formula	space group	system	theory	result	measured
Hf2N4Si	Fd-3m	in the unit cell of Ge2SiN4	DFT-r2SCAN	isotropic Poisson ratio (VRH) 0.362; isotropic aggregate VP 8.320 km s⁻¹; polycrystalline transverse sound velocity 3.868 km s⁻¹; Debye temperature (elastic) 615.4 K	-
rhodium	Fm-3m	-	DFT-PBE	isotropic Poisson ratio (VRH) 0.251; isotropic aggregate VP 6.163 km s⁻¹; polycrystalline transverse sound velocity 3.553 km s⁻¹; Debye temperature (elastic) 486.7 K	Poisson's ratio = 0.26 (fcc, 298 K, annealed), longitudinal speed of sound = 6190 m/s, transverse speed of sound = 3.64 km/s (polycrystal), Debye temperature = 480 K (low-temperature value)
BaSrHf2O6	Fm-3m	-	DFT-PBE	isotropic Poisson ratio (VRH) 0.235; isotropic aggregate VP 6.169 km s⁻¹; polycrystalline transverse sound velocity 3.630 km s⁻¹; Debye temperature (elastic) 490.4 K	-
Al2AuPd	Fm-3m	in the unit cell of Li2PdAu	r2SCAN+rVV10	isotropic Poisson ratio (VRH) 0.384	-
spinel zinc gallate	-	-	PBEsol+D3	isotropic Poisson ratio (VRH) 0.317; isotropic aggregate VP 7.017 km s⁻¹; polycrystalline transverse sound velocity 3.630 km s⁻¹; Debye temperature (elastic) 554.9 K	-
Ag2Mg3Te4	P-43m	-	LAK	isotropic Poisson ratio (VRH) 0.316; isotropic aggregate VP 3.589 km s⁻¹; polycrystalline transverse sound velocity 1.863 km s⁻¹; Debye temperature (elastic) 194.4 K	-
cubic barium chloride	Fm-3m	-	DFT-r2SCAN	isotropic Poisson ratio (VRH) 0.328; isotropic aggregate VP 3.779 km s⁻¹; polycrystalline transverse sound velocity 1.911 km s⁻¹; Debye temperature (elastic) 198.5 K	-
ZnTe	F-43m	-	WC	isotropic Poisson ratio (VRH) 0.294; isotropic aggregate VP 3.808 km s⁻¹; polycrystalline transverse sound velocity 2.056 km s⁻¹; Debye temperature (elastic) 225.6 K	Poisson's ratio = 0.3, longitudinal speed of sound = 3.8 km/s (298 K), Debye temperature = 223 K (zincblende, from elastic constants, low-temperature limit)